Calculations on N₇Ti₆Zr (C2/m, no. 12) with GFN1-xTB (tight binding) yield a K_0 of 230 GPa. With PET-OMat-S (machine-learned potential), we obtain for ordered TiNb₀.₅Ta₀.₅Si₂ (Pmmm, no. 47) a K_0 of 145 GPa. Calculations on TiS3 (P21/m) with PBE+D3(BJ) yield a K_0 of 47 GPa. With PET-MAD-S 1.6 (machine-learned potential), we obtain for MoP (P-6m2) a K_0 of 196 GPa. When it is measured, the bulk modulus is 213 GPa (WC-type hexagonal, powder, 300 K, high-pressure synchrotron XRD). Calculations on ordered Si₀.₅Sn₀.₅ (P6₃mc, no. 186) with LDA yield a K_0 of 65 GPa. With PET-OMAD-S (machine-learned potential), we obtain for In₄N₃P (P-43m, no. 215) a K_0 of 107 GPa. Calculations on ideal beta-cristobalite germanium dioxide with PET-MAD-S 1.6 (machine-learned potential) yield a K_0 of 128 GPa. Experiment gives GeO2 (tetragonal, P42/mnm) a bulk modulus of 259 GPa. With PET-OMat-S (machine-learned potential), we obtain for CoRh (P-6m2, no. 187) a K_0 of 141 GPa. With revPBE, we obtain for inverse perovskite Ba₃OPb a K_0 of 32 GPa. Calculations on Al₂Ga₃InN₆ (P3m1, no. 156) with PET-OMAD-S (machine-learned potential) yield a K_0 of 174 GPa. Calculations on MoNb2CN2 (P-6m2) with MACE-MPA-0 (machine-learned potential) yield a K_0 of 325 GPa. Calculations on ordered Cs₀.₅K₀.₅I (R-3m, no. 166) (at 2 gigapascals) with PBE yield a K_0 of 19 GPa.